DFT results

compound  space group  measured  method  result
BiNa2Ni2O12V3  I41/acd, tetragonal  -  r²SCAN+U  shear modulus of elasticity 52 GPa; Young modulus 134 GPa
SbSiTe3  R-3, rhombohedral  band gap 0.6 eV (powder, optical absorption edge)  r²SCAN+D4  calculated direct band gap 0.79 eV